Calculated properties

crystal; symmetry; system; theory; calculated band gap [eV]; lab value
MnFeSe2F2; Pm; -; rev-vdW-DF2; 0.0; -
CoV4Ta5; P4/mmm; -; DFT-r2SCAN; 0.0; -
CrLiCs2Br6; P-3m1; spins up-up-down; DFT-HSE06; 3.2; -
ZnSiO3; Pnma; -; N12-SX; 6.1; -
RbCs2AsF6; Fm-3m; -; DFT-HSE06; 5.8; -
LuAuP2; P4/nmm; -; DFT-HSE06; 0.0; -
Al2Ga2S5Se; C2; +1.5% biaxial strain in the (001) plane, other dimensions held; DFT-PBEsol; 1.0; -
TiBr2Cl; Amm2; +0.5% biaxial strain in the (100) plane; HSE06+D3; 1.7; -
MgNb2O6; P-31m; -; DFT-HSE06; 4.8; MgNb2O6 (Pbcn): optical gap 4.2 eV (single crystal, 15 K, optical absorption edge)
C12H12S4; P2_1/c; at 2 GPa; DFT (LDA); 0.9; -
AuCsS; Cmcm; -; DFT (LDA); 1.6; -
AlHf3; Pm-3n; -; r2SCAN+SOC; 0.0; -